Computed values

In6N3OS2 in C2/m, no. 12 was studied in SevenNet-l3i5 (machine-learned potential), where its formation energy equals -0.07 eV/atom.

Within optPBE-vdW, Y4Sc2C3 (yttrium scandium carbide) in C2/m, no. 12 is found to have a formation energy of -0.45 eV/atom.

MgCdZn3SSe4 in Cm was studied in rVV10 (remark: doubtful: it includes the strain energy of another functional's geometry), where its formation energy equals -0.81 eV/atom.

Within MACE-MPA-0 (machine-learned potential), MgYAlGe2 in P3m1 is found to have a formation energy of -0.47 eV/atom.

Within DFT (PBEsol), Ac4Br4S3Se in I-42m, no. 121 is found to have a formation energy of -2.21 eV/atom.

Within DFT (PBEsol), YTaO4 (yttrium tantalum oxide) in I-4m2, no. 119 is found to have a formation energy of -3.25 eV/atom. As measured, YTaO4 (M' monoclinic, P2/c) has a formation enthalpy of -2067 kJ/mol (powder, 298 K, oxide melt solution calorimetry with literature oxide enthalpies).

Within DFT (PBEsol), TiGaSi (titanium gallium silicide) in Cmcm, no. 63 is found to have a formation energy of -0.59 eV/atom.

MgScPdIn intermetallic in F-43m, no. 216 was studied in OFR2, where its formation energy equals -0.55 eV/atom.

Within DFT (r2SCAN), Ir3S8 (iridium sulfide) in R-3, no. 148 is found to have a formation energy of -0.45 eV/atom.

WMoN (tungsten molybdenum nitride) in C2/m, no. 12 was studied in hybrid DFT (HSE06) (remark: doubtful: it includes the strain energy of another functional's geometry), where its formation energy equals -0.14 eV/atom.

TaWRu4Pt2 intermetallic in C2/m, no. 12 was studied in PET-MAD-S 1.6 (machine-learned potential), where its formation energy equals -0.30 eV/atom.

Within SOGGA, Ba3CdO4 (barium cadmium oxide) in Cmmm, no. 65 is found to have a formation energy of -2.11 eV/atom.

InNaO4Si in I-4, no. 82 was studied in DFT (PBEsol), where its formation energy equals -2.11 eV/atom.

Within DFT (PBEsol), C5Si2TiW2 in P3m1, no. 156 is found to have a formation energy of 0.22 eV/atom.

Within SOGGA11, Sc2RuAl intermetallic in Fm-3m, no. 225 is found to have a formation energy of -0.50 eV/atom.

Au3In4 in Cmmm was studied in DFT (r2SCAN), where its formation energy equals -0.20 eV/atom.